{"formula": "orthorhombic SnZnCa2", "sg": "Amm2, No. 38", "case": "(010) surface plane, 4.4 Å thick film", "xc": "PBE", "mean distance to the closest neighbouring atom [Å]": 2.862, "extent of the slab's atomic coordinates along the surface normal [Å]": 3.209, "minimum interatomic distance [Å]": 2.675}
{"formula": "hexagonal Ni4FeLa", "sg": "P-6m2, No. 187", "xc": "PBEsol", "a-axis length [Å]": 4.956, "c-axis lattice parameter [Å]": 3.916}
{"formula": "orthorhombic MoNb", "sg": "Cmmm, No. 65", "case": "(010) surface plane, 9.1 Å thick film", "xc": "LDA", "computed band gap E_g [eV]": 0.00}
{"formula": "trigonal GaAl2In3N6", "sg": "P31m, No. 157", "xc": "PBE", "K_0 [GPa]": 147}
{"formula": "monoclinic Ge3SiO8", "sg": "C2, No. 5", "case": "neutral germanium vacancy (VGe) (site 2 of 2), 24-atom cell, chemical potentials of the pure elements", "xc": "PBEsol", "E_form [eV]": 11.50}
{"formula": "trigonal Cu2Pt", "sg": "P-3m1, No. 164", "case": "(11-20) surface plane, 5.4 Å thick film", "xc": "PBEsol", "N(E) within ~0.2 eV of E_F [states/eV per atom]": 0.417}
{"formula": "zinc-blende SiC", "case": "(110) surface plane, H-passivated thin film, t = 4.6 Å", "xc": "HSE06@PBE", "E_vac − E_VBM [eV]": 5.87}
{"formula": "trigonal WNb2CN2", "sg": "P3m1, No. 156", "case": "(11-20) surface plane, 8.8 Å thick film", "xc": "PBE", "specific surface energy [J m-2]": 3.02}
{"formula": "tetragonal Ni2SrGe2", "sg": "I4/mmm, No. 139", "case": "(100) surface plane, 4.2 Å thick film", "xc": "PBEsol", "N(E) within ~0.2 eV of E_F [states/eV per atom]": 0.611}
{"formula": "hcp Y", "sg": "P63/mmc, No. 194", "case": "(0001) surface plane, 8.4 Å thick film", "experiment": "Y (P63/mmc): work function = 3.1 eV (photoelectric measurement)", "xc": "PBEsol", "work function [eV]": 3.37}
{"formula": "rhombohedral SnSb2Te4", "sg": "R-3m, No. 166", "case": "sheet, thickness 1 layer", "xc": "LDA (VWN)", "computed band gap E_g [eV]": 0.61}
{"formula": "rock-salt TaC", "case": "(001) surface plane, 4.4 Å thick film", "xc": "PBEsol", "mean distance to the closest neighbouring atom [Å]": 2.145, "extent of the slab's atomic coordinates along the surface normal [Å]": 2.275, "minimum interatomic distance [Å]": 2.145}
{"formula": "rhombohedral Sb", "case": "(0001) surface plane, 7.4 Å thick film", "xc": "PBEsol", "mean distance to the closest neighbouring atom [Å]": 2.912, "extent of the slab's atomic coordinates along the surface normal [Å]": 5.213, "minimum interatomic distance [Å]": 2.912}
{"formula": "orthorhombic MgKAs", "sg": "Pmmn, No. 59", "case": "lithium dopant on a magnesium site (LiMg), (100) biaxial strain ε_∥ = -3% (ordered-cell indexing), 1 of 8 sublattice sites", "xc": "PBE", "a-axis length [Å]": 4.440, "unit-cell parameter b [Å]": 4.620, "c-axis lattice parameter [Å]": 7.632, "average distance from the dopant site to its 4 nearest neighbors [Å]": 2.738, "volume change per atom [%]": -0.133}
{"formula": "ZrTiSi2", "sg": "Pmc21", "xc": "LDA", "N(E) within ~0.2 eV of E_F [states/eV per atom]": 0.296}
{"formula": "ZrPtSi2", "sg": "Pmn21", "case": "(100) surface, 4.1 Å film", "xc": "rev-vdW-DF2", "remark": "doubtful: it includes the strain energy of another functional's geometry", "specific surface energy [J m-2]": 1.47}
{"formula": "tetragonal AuAgMg2", "sg": "P4/mmm, No. 123", "xc": "r2SCAN", "average volume per atom [A^3/atom]": 17.6}
{"formula": "orthorhombic SnMgCaPBr3", "sg": "Pmmm, No. 47", "xc": "r2SCAN", "density ρ [g/cm^3]": 3.880, "mean distance to the closest neighbouring atom [Å]": 2.853, "a-axis length [Å]": 5.692, "unit-cell parameter b [Å]": 5.784, "c-axis lattice parameter [Å]": 5.898, "mean interatomic distance between magnesium and its 6 nearest neighbouring atoms [Å]": 2.896}
{"formula": "MoVS4", "sg": "P-6m2", "case": "Cl substituting for S (next to 3 Mo), 1 in 16", "xc": "r²SCAN+D3(BJ)", "remark": "doubtful: it includes the strain energy of another functional's geometry", "ΔE_sub [eV]": 0.78}
{"formula": "rhombohedral Cu2Co8TaTi", "sg": "R3m, No. 160", "case": "gold dopant on a cobalt site (AuCo) (site 4 of 4), doped with 12.5% gold", "xc": "PBEsol", "N(E) within ~0.4 eV of E_F [states/eV per atom]": 1.134, "electron spin polarization in an energy window around E_F [%]": -36.93, "cell spin magnetic moment [μB]": 4.544, "largest local spin magnetic moment μ_spin [μB]": 1.102}
{"formula": "monoclinic Al4AsSb3", "sg": "Cm, No. 8", "case": "(010) surface plane, 8.6 Å thick film", "xc": "TPSS", "E_vac − E_VBM [eV]": 5.02}
{"formula": "AuTlI4", "sg": "P21/c", "case": "sheet, 1 layer", "xc": "TPSS", "remark": "doubtful: it includes the strain energy of another functional's geometry", "formation energy from the elements [eV per atom]": -0.31}
{"formula": "tetragonal Zr2HfSiO8", "sg": "I-4, No. 82", "case": "aluminum dopant on a silicon site (AlSi), 1 of 4 replaced", "xc": "PBEsol", "a-axis length [Å]": 4.956, "c-axis lattice parameter [Å]": 10.35, "average distance from the dopant site to its 4 nearest neighbors [Å]": 1.798, "volume change per atom [%]": 0.394}
{"formula": "orthorhombic In3P2As", "sg": "Imm2, No. 44", "xc": "revTPSS", "remark": "doubtful: it includes the strain energy of another functional's geometry", "formation energy from the elements [eV per atom]": -0.16}